DFT results

| formula | space group | system | theory | remark | result | measured |
|---|---|---|---|---|---|---|
| LuCuGe | P6_3mc | - | PET-MAD-S 1.6 (machine-learned potential) | without LO-TO splitting | highest optical phonon frequency at Γ 224 cm^-1 | - |
| CaAu2Si | R-3m | on the lattice of CaCu2Si | HSE12s | - | computed E_gap 0.00 eV | - |
| B3N2P | Imm2 | +1.2% biaxial strain in the (100) plane | DFT-PBEsol | without LO-TO splitting | highest optical phonon frequency at Γ 962 cm^-1 | - |
| Na2AlH5 | P4/mmm | - | DFT-PBEsol | without LO-TO splitting | highest optical phonon frequency at Γ 1910 cm^-1 | - |
| Ti4GaPb | P-6m2 | - | HLE17 | - | computed E_gap 0.00 eV | - |
| In2Te2BrI | Cm | - | HSE06+D3 | - | lowest optical phonon frequency at Γ (imaginary shown as negative) 21.66 cm^-1 | - |
| Ti3Ge4Si2 | C222 | - | DFT-r2SCAN | - | ρ_calc 5.960 g/cm3; mean nearest-neighbour distance 2.611 Å; cell length a 4.845 Å; length of lattice vector b 8.394 Å; c 6.719 Å; mean bond length between the Ti site and its 10 nearest neighbours 2.737 Å | - |
| Ni2Ge | Pmmn | - | PET-OMat-S (machine-learned potential) | - | cell volume per atom 12.1 Å^3/atom | - |
| MgFeF6 | R-3 | - | DFT-PBEsol | doubtful: two programs disagree under PBEsol | magnetic moment 0.50 μB/atom | - |
| AgNCO | P21/m | - | r2SCAN+D3(BJ) | - | cell length a 3.295 Å; length of lattice vector b 6.152 Å; c 5.608 Å; ρ_calc 4.385 g/cm3; mean nearest-neighbour distance 1.422 Å; β (conventional cell) 93.02 deg | a = 5.474, b = 6.378, c = 3.417 Å (neutron powder diffraction, on the paper's own axes), density = 4 g/cm³ (293 K) |
| MgAl2TiO6 | R3 | -3.6% uniaxial strain along [0001] | rigid-ion Morse (force field) | without LO-TO splitting | highest optical phonon frequency at Γ 882 cm^-1 | - |
| Li2AgBiBr6 | R3 | +3% biaxial strain in the (0001) plane | PBEsol+D3(BJ) | - | computed minimum direct energy gap 2.593 eV | - |
| NbW3S2Se6 | P3m1 | - | rVV10 | - | cell volume per atom 21.0 Å^3/atom | - |
| Li2TlBiBr6 | R-3 | - | DFT-r2SCAN | - | lowest optical phonon frequency at Γ (imaginary shown as negative) 30.55 cm^-1 | - |
| Zn2PBr | I-42d | - | r2SCAN+rVV10 | - | enthalpy of formation -0.62 eV per atom | - |
| VPd2Pt | P4/mmm | -2.4% biaxial strain in the (100) plane, other dimensions held | DFT-r2SCAN | - | magnetic moment 0.33 μB/atom | - |
| VPb2I6 | C2/m | - | r2SCAN+rVV10 | - | ρ_calc 5.726 g/cm3; mean nearest-neighbour distance 3.030 Å; cell length a 16.27 Å; length of lattice vector b 4.334 Å; c 10.38 Å; β (conventional cell) 103.5 deg | - |
| SrS2 | C2/c | on the lattice of CaS2 | DFT-r2SCAN | - | frequency of the highest optical mode at Γ in the computed cell 474.3 cm^-1 | - |
| OsO2 | P42/mnm | - | DFT (LDA) | - | D(E) averaged from about 0.2 eV below to about 0.2 eV above E_F 0.527 states/eV per atom | - |
| Rh2Ni3 | Immm | -1.5% biaxial strain in the (100) plane | DFT-r2SCAN | - | cell volume per atom 11.9 Å^3/atom | - |
| VNO5 | P4/nmm | - | r2SCAN+D3(BJ) | - | hole eff. mass (directional harmonic avg.) 2.061 m₀ | - |
| CdZn5Se6 | R3m | on the lattice of CdZn5S6 | DFT-r2SCAN | - | computed minimum direct energy gap 1.902 eV | unstrained CdZn5Se6 (alloy, F-43m): band gap = 2.43 eV (295 K, free-exciton photoluminescence) |
| AgIn3As2Se2 | P-4m2 | - | DFT-r2SCAN | doubtful: the gap is so narrow that the bands may be crossed or inverted | computed minimum direct energy gap 0.016 eV | - |
| AgAl | Cmcm | on the lattice of AgSn | OFR2 | - | computed E_gap 0.00 eV | - |